YAg$_{2}$Si$_{2}$ (I4/mmm, no. 139) by r2SCAN -> CIELAB lightness 73, a* coordinate in CIELAB color space 3, CIE b* 1, C* 3
Mg$_{14}$ZrV (Amm2, no. 38) by r2SCAN -> ⟨q$_{Bader}$⟩(Mg) 0.55 e, ⟨q$_{Bader}$⟩(Zr) -4.17 e, ⟨q$_{Bader}$⟩(V) -3.08 e
C11H9Br3Cu2N2O2 (P-1) by r2SCAN+rVV10 -> m$_{e}$* 10.00 m_e
CsGdZnSe3 (Cmcm) by r2SCAN+rVV10 shifted to the HSE06 gap -> E$_{onset}$ (direct absorption, α = 1/μm) 3.21 eV, calculated absorption edge offset above E$_{g}$ 0.17 eV, E$_{onset}$ (direct absorption, α = 10/μm) 3.49 eV, direct optical absorption coefficient α at λ = 589 nm 0.00 per μm, ideal solar conversion efficiency of a 0.5 micron thick PV cell without phonon-assisted absorption 2.7 %
Zr$_{4}$Co$_{3}$Ru (Pmmm, no. 47) by r2SCAN -> ⟨q$_{Bader}$⟩(Zr) 1.40 e, ⟨q$_{Bader}$⟩(Co) -1.27 e, ⟨q$_{Bader}$⟩(Ru) -1.78 e
Ti$_{2}$Pd$_{4}$In$_{3}$ (C2/m, no. 12) by r2SCAN -> In 5p electron count per atom (filled states) 2.3, occupied In 5p band center relative to the Fermi level -3.34 eV
RaAtBr (Pnma, no. 62) by r2SCAN+rVV10 -> average volume of radium atoms by Bader partitioning 31.9 Å^3, average volume of astatine atoms by Bader partitioning 53.5 Å^3, average volume of bromine atoms by Bader partitioning 37.2 Å^3
K2NiF4-type Sr$_{2}$SnO$_{4}$ (I4/mmm, no. 139) by GW (G₀W₀@r2SCAN) -> calculated direct gap E$_{g}$^dir 5.55 eV, QP weight at the VBM 0.77, Z factor at the conduction band edge 0.84, calculated band-gap energy (incl. SOC) 5.16 eV, calculated lowest direct energy gap with spin–orbit effects 5.54 eV [experimental value: Sr2SnO4 (Cmce): optical gap 4.6 eV (roughly, at an unstated temperature, by optical absorption)]
Co$_{3}$Ga$_{16}$ (Ccce, no. 68) by r2SCAN -> V/N 15.6 Å³/atom
Ca3IrIn (Fmmm) by r2SCAN (remark: metallic, and in good metals electrons carry most of the heat) -> B/G 3.11, longitudinal speed of sound 3.48 km s⁻¹, transverse speed of sound 1.65 km s⁻¹, mean sound speed 1.86 km s⁻¹, θ$_{D}$ 185 K, minimum lattice contribution to the thermal conductivity 0.42 W m-1 K-1
ZrTi$_{2}$Pd (P4/mmm, no. 123) by r2SCAN (remark: metallic, and in good metals electrons carry most of the heat) -> electronic part of the thermal conductivity at 300 K derived from the electrical resistivity via the W–F law 18 W m-1 K-1, B/G 2.27, longitudinal speed of sound 5.39 km s⁻¹, transverse speed of sound 2.84 km s⁻¹, mean sound speed 3.17 km s⁻¹, θ$_{D}$ 362 K, minimum lattice contribution to the thermal conductivity 0.91 W m-1 K-1
Cu$_{3}$TaTe$_{2}$Se$_{2}$ (Cmm2, no. 35) by r2SCAN+rVV10 shifted to the HSE06 gap -> n$_{∞}$ 2.86, electronic dielectric constant 8.20, real refractive index (589 nm) 3.26, optical anisotropy Δn in the long-wavelength limit 0.120, refractive-index anisotropy at 589 nm 0.186, E$_{onset}$ (direct absorption, α = 1/μm) 2.52 eV